formula, space group, system, method, result, experimental value
Sn₂AuCuLa, "I-4m2, no. 119", on the lattice of LaCuAuGe2, PBEsol, D(E) averaged from about 0.2 eV below to about 0.2 eV above EF 0.264 states/eV per atom, -
XeF₄, "I4/m, no. 87", -, r2SCAN+D3(BJ), heat of formation -0.70 eV atom⁻¹, "XeF4 (solid, P21/c): formation enthalpy = -62.5 kcal/mol, or -0.542 eV/atom (single crystal, 298 K)"
SnAl₂ZnN₄, "P1, no. 1", -, HSE06, heat of formation -0.67 eV atom⁻¹, -
W₂Ge, "P-31m, no. 162", -, HSE06, computed VBM–CBM gap 0.00 eV, -
SiAl₂C, "R-3m, no. 166", -, PBEsol, cell volume per atom 14.1 Å3/atom, -
CsLiZnTe2, I-4m2, -, LDA, cell volume per atom 28.2 Å3/atom, -
MnK₃Cl₅, "I4/mcm, no. 140", spins ferromagnetic, MGGAC, net magnetic moment μ 0.56 Bohr magnetons per atom, -
C₁₈H₁₀Br₂N₂O₄, "P2₁/c, no. 14", -, HSE06+D3(BJ), cell volume per atom 11.6 Å3/atom, "volume = 11.87 Å³/atom (293 K, diffraction)"
MgCr2Cl6, C2/m, -, rVV10, spin polarisation near the Fermi level 100 %; largest on-site spin moment 3.532 Bohr magnetons, -
Ga₃Zn₄CuY₂, "P-4m2, no. 115", -, MGGAC, computed VBM–CBM gap 0.00 eV, -
InGaFe, "Pmmm, no. 47", no spin, PBEsol, cell volume per atom 16.7 Å3/atom, -
Rb2SnBr2I2, I4/mmm, on the lattice of Rb2GeBr2I2, r2SCAN, elastic stiffness c13 9.55 GPa; elastic stiffness c33 37.76 GPa; elastic stiffness c44 1.86 GPa; Poisson's ratio (Hill) 0.364, -
GaTlHf₆N, "F-43m, no. 216", -, PET-OMat-S (machine-learned potential), B0 128 GPa, -
C₁₂H₁₂S₄, "C2/m, no. 12", at 4.5 GPa, HSE06+D3, a-axis lattice constant 12.48 Å; b lattice parameter 6.304 Å; c-axis lattice parameter 6.617 Å; density 1.818 g/cm3; mean distance to the closest neighbouring atom 1.219 Å; first-shell ⟨d⟩ at the S site 1.694 Å, -
MoZr₂HfTe₈, "C2/m, no. 12", -, r2SCAN+rVV10, density 7.002 g/cm3; mean distance to the closest neighbouring atom 2.844 Å; a-axis lattice constant 27.81 Å; b lattice parameter 3.866 Å; c-axis lattice parameter 6.720 Å; interaxial angle β in the conventional cell 104.0 deg, -
chalcopyrite InAgS₂, "I-42d, no. 122", -, HSE06, computed min. direct gap 1.550 eV; harmonic mean of the directional hole effective masses 0.440 m_e, band gap = 1.9 eV (chalcopyrite)